Simulation summary

## HfIr₈ (I4/mmm, tetragonal)
HSE06 results
calculated band gap: 0.0 eV

## K₂NbCl₂Br₄ (C2/m, monoclinic), (110) slab, thickness t = 11.7 Å
SCAN+rVV10 results
calculated band gap: 0.0 eV

## scandium niobate (Cmcm, orthorhombic)
TPSS results
calculated band gap: 3.7 eV
experimental value: ScNbO4 (monoclinic wolframite-type, P2/c): band gap = 4.8 eV (powder, UV-vis diffuse reflectance)

## NiCu2Al3 (P4/mmm), (110) surface, 10.4 Å film
HSE06 results
calculated band gap: 0.0 eV

## sodium monophosphide (P2₁2₁2₁, orthorhombic)
PBEsol results
calculated band gap: 0.9 eV

## Y2STeSe (Cm)
DD-PBE0 results
calculated band gap: 2.2 eV

## TiNbRu₂ (P4/mmm, tetragonal), (110) slab, thickness t = 8.6 Å
PBEsol results
calculated band gap: 0.0 eV

## YScMn2CSi2 (Cm), (010) surface, 3.7 Å film
HSE06 results
calculated band gap: 0.0 eV

## MgPd₂ (Pnma, orthorhombic), (001) slab, thickness t = 16.2 Å
HSE06 results
calculated band gap: 0.0 eV

## TiV₅W₆ (Immm, orthorhombic)
HSE06 results
calculated band gap: 0.0 eV

## LaPdIn₄ (Cmcm, orthorhombic), (110) slab, thickness t = 13.2 Å
HISS results
calculated band gap: 0.0 eV

## SrCaMg₄Ag₂ (Pmm2, orthorhombic)
PBEsol results
calculated band gap: 0.0 eV

## La₃Mn₂N₅ (Immm, orthorhombic)
HSE06 results
remark: not the ground state
calculated band gap: 0.0 eV

## ZrRh₈Sb₂ (Immm, orthorhombic), (001) slab, thickness t = 12.1 Å
HSEsol results
calculated band gap: 0.0 eV

## Y₆Rh₅Pd (Cmmm, orthorhombic), (010) slab, thickness t = 7.2 Å
r2SCAN results
calculated band gap: 0.0 eV

## SnGe₄Si (I4̄m2, tetragonal)
HSEsol results
calculated band gap: 0.6 eV

## RbZnInAs₂ (C2/m, monoclinic), (100) slab, thickness t = 20.2 Å
HSE06 results
calculated band gap: 0.9 eV

## Bi₃SbP₄S₄ (P1, triclinic)
HSE06+D3 results
calculated band gap: 1.4 eV

## YTaN2 (R-3m), (10-10) surface, 4.6 Å film
HSE06 results
calculated band gap: 0.0 eV

## YHBrI (P3̄m1, trigonal)
r²SCAN+rVV10 results
calculated band gap: 3.5 eV

## hafnium dioxide, thin (110)-oriented layer, roughly 11 Å in thickness, outermost O sites occupied by S
HSE06 results
calculated band gap: 0.5 eV

## Tl₂HgBr₄ (C2/m, monoclinic), (001) slab, thickness t = 7.7 Å
HSEsol results
calculated band gap: 3.4 eV

## CaTaNbRu₃ (I4/mmm, tetragonal)
HSE12s results
calculated band gap: 0.0 eV

## PtBiSe (P2₁3, cubic)
HISS results
calculated band gap: 0.0 eV
experimental value: PtBiSe (pyrite type): band gap = 0 eV (a metal, no gap)